Calculated properties

[LDA] wurtzite SiC: V/N = 10.2 Å³/atom; vs lab value: volume 10.34 Å³/atom (diffraction)
[LDA] Hf2CS2 [I4/mmm, tetragonal]: V/N = 19.3 Å³/atom
[PBEsol] Mn2ZnAl [P4/mmm, tetragonal], uniaxially strained by +0.8% along [001]: V/N = 12.8 Å³/atom
[PET-OMAD-S (machine-learned potential)] BaSrHf2O6 [Fm-3m, cubic]: V/N = 14.0 Å³/atom
[MACE-MPA-0 (machine-learned potential)] Nb2MoRu9 [P4/mmm, tetragonal], at 2 gigapascals: V/N = 14.8 Å³/atom
[PBEsol] zincblende SiSn: V/N = 27.0 Å³/atom
[PBEsol] SrCaCo4As4 [C2/m, monoclinic]: V/N = 16.5 Å³/atom
[r2SCAN+D3(BJ)] GeS2 [Ibam, orthorhombic]: V/N = 25.8 Å³/atom; vs lab value: GeS2 (I-42d): volume 22.88 Å³/atom (diffraction)
[PBEsol] YSc2AlN4 [I4/mmm, tetragonal]: V/N = 11.4 Å³/atom
[PET-OMat-S (machine-learned potential)] GaAl4Sb5 [Cm, monoclinic], -2.4% biaxial strain parallel to (100): V/N = 29.2 Å³/atom
[PBE] MgZn3O4 [Cm, monoclinic], uniaxially strained by +0.5% along [001]: V/N = 12.3 Å³/atom
[PET-OMAD-S (machine-learned potential)] CuPt-type InGaAs2, -1% biaxial strain parallel to (0001): V/N = 25.2 Å³/atom
[PBE] Mg12NdFe12Ag4 [R3m, rhombohedral]: V/N = 16.6 Å³/atom
[SevenNet-l3i5 (machine-learned potential)] Hf2Ta2NbC5 [R-3m, rhombohedral]: V/N = 11.8 Å³/atom
[PBEsol] InAlN2 [Pmc21]: V/N = 12.8 Å³/atom
[PET-OMAD-S (machine-learned potential)] CsLuSn2O6 [Amm2], at 1.5 GPa: V/N = 13.8 Å³/atom
[rVV10] CdI2-type MgCl2, +0.5% biaxial strain parallel to (0001): V/N = 22.5 Å³/atom; vs lab value: unstrained MgCl2 (P-3m1): volume 22.68 Å³/atom (diffraction)
[PET-OMAD-S (machine-learned potential)] Ta4BC [P4/mcc, tetragonal]: V/N = 13.0 Å³/atom
[PET-OMat-S (machine-learned potential)] Pb4SSe2Te [Pmm2, orthorhombic]: V/N = 31.2 Å³/atom
[PET-OMAD-S (machine-learned potential)] Y10Ge3Si3 [P-62m, hexagonal], uniaxially strained by -2.25% along [0001]: V/N = 23.7 Å³/atom
[PET-OMat-S+D3(BJ) (machine-learned potential)] half-Heusler VRuSb: V/N = 17.8 Å³/atom
[PET-MAD-S 1.6 (machine-learned potential)] Sn3Se2Te [I4/mmm, tetragonal]: V/N = 29.2 Å³/atom
[r2SCAN] SnSi3C2Ge2 [Pm, monoclinic], +0.8% biaxial strain parallel to (010): V/N = 16.8 Å³/atom
[PBE] YLuAl2O6 [P-3m1, trigonal], -1% biaxial strain parallel to (0001): V/N = 11.5 Å³/atom